germanium(IV) oxide, (001)-oriented slab, ~9 Å thick, outermost O replaced by S by optB88-vdW → ionisation energy 7.05 eV
diamond cubic elemental silicon, (0 0 1) surface plane, H-terminated 20.4 Å slab by DFT (LDA) → ionisation energy 4.92 eV
zinc blende aluminium arsenide (space group F-43m, no. 216), (1 1 0) surface plane, 4.1 Å thick film by DFT (LDA) → ionisation energy 5.84 eV [expt.: AlAs (F-43m): ionisation energy = 6 eV]
zirconium titanate (space group Pmma, no. 51), (1 0 0) surface plane, 3.9 Å thick film by DFT-r2SCAN → ionisation energy 7.40 eV
CdZn₂SSe₂ (space group Cm, no. 8), (0 1 0) surface plane, 4.1 Å thick film by HSE06+D3(BJ) → ionisation energy 6.53 eV
marcasite-type osmium diphosphide, (0 1 0) surface plane, 5.9 Å thick film by LAK → ionisation energy 5.33 eV
2H-tungsten(IV) telluride, nanosheet, 2 layers thick by HSE06@PBE → ionisation energy 4.78 eV
hexagonal cadmium(II) telluride, (11-20) surface plane, 6.9 Å thick film by SCAN → ionisation energy 5.68 eV [expt.: CdTe (F-43m): ionisation energy = 5.8 eV]
Ga₂AlNAs₂ (space group Imm2, no. 44), (0 1 0) surface plane, 7.7 Å thick film by PBE+D3 → ionisation energy 4.43 eV
antifluorite dilithium telluride, (1 1 1) surface plane, 14.9 Å thick film by DFT (LDA) → ionisation energy 4.75 eV
γ-GaSe (space group R3m), sheet, 1 layer by DFT (LDA) → ionisation energy 6.04 eV [expt.: GaSe (phase not stated): ionisation energy = 5.4 eV]
GaAlP₂ (space group P3m1, no. 156), (11-20) surface plane, 7.6 Å thick film by DFT (LDA) → ionisation energy 5.85 eV
stannic fluoride (space group I4/mmm, no. 139), nanosheet, 2 layers thick by HSE06@PBE → ionisation energy 12.61 eV
Pb4SnSe5 (space group I4/mmm), (110) surface, 9.1 Å film by DFT-PBEsol → ionisation energy 4.31 eV
Mo₂SSe₂Te (space group P2₁/m, no. 11), nanosheet, 1-layer slab by DFT-PBE (remark: doubtful) → ionisation energy 5.08 eV
YAlN₂ (space group R-3m, no. 166), (11-20) surface plane, 9.6 Å thick film by DFT-PBEsol → ionisation energy 3.32 eV
chalcopyrite zinc tin diphosphide (space group I-42d, no. 122), (1 1 0) surface plane, 4.0 Å thick film by DFT-PBEsol → ionisation energy 5.39 eV [expt.: ZnSnP2 (I-42d): ionisation energy = 5.2 eV]
SnGe₃ (space group P3m1, no. 156), (11-20) surface plane, H-terminated 8.3 Å slab by DFT-r2SCAN → ionisation energy 4.78 eV
Ga₃AlN₄ (space group Cm, no. 8), (0 1 0) surface plane, 7.9 Å thick film by DFT (LDA) → ionisation energy 6.00 eV
FePtSi2 (space group P21), (001) surface, 4.7 Å film by DFT-PBEsol (remark: doubtful) → ionisation energy 5.09 eV
calcium fluoride hydride (space group F-43m, no. 216), (1 1 0) surface plane, 7.6 Å thick film by DFT-PBEsol → ionisation energy 4.90 eV
GaAlNP (space group P3m1, no. 156), (11-20) surface plane, 7.0 Å thick film by DFT-r2SCAN → ionisation energy 5.56 eV
SnGeSi₄ (space group Imm2, no. 44), (0 1 0) surface plane, H-terminated 6.0 Å slab by DFT-r2SCAN → ionisation energy 4.29 eV
Sb₂SeTe₂ (space group R3m, no. 160), nanosheet, 2 layers thick by DFT (LDA) (remark: doubtful) → ionisation energy 5.42 eV
InGaSSe (space group R3m, no. 160), nanosheet, 1-layer slab by HSE06@PBE → ionisation energy 6.39 eV
MgO (space group Fm-3m), (001) surface, 4.2 Å film by WC → ionisation energy 5.27 eV [expt.: MgO (Fm-3m): ionisation energy = 9.1 eV (UPS)]
MgAs₂O₆ (space group P4₂/mnm, no. 136), (1 0 0) surface plane, 8.9 Å thick film by DFT-r2SCAN → ionisation energy 8.69 eV
cotunnite (PbCl2) (space group Pnma), (010) surface, 6.7 Å film by DFT-PBEsol → ionisation energy 7.24 eV
wurtzite gallium monoarsenide, (11-20) surface plane, 10.1 Å thick film by HSE06@PBE → ionisation energy 5.46 eV [expt.: GaAs (F-43m): ionisation energy = 5.56 eV]
α-caesium chloride (space group Pm-3m, no. 221), (1 1 0) surface plane, 23.0 Å thick film by PBE+D3(BJ) → ionisation energy 5.42 eV [expt.: CsCl (Pm-3m): ionisation energy = 7.71 eV (photoelectric threshold)]
rock-salt SrTe (space group Fm-3m), (110) surface, 4.8 Å film by HSE06+D3(BJ) → ionisation energy 5.17 eV
LiZnP, (110) film, about 14 Å thick, with Ag for the outermost Li by PBE+D3(BJ) → ionisation energy 4.62 eV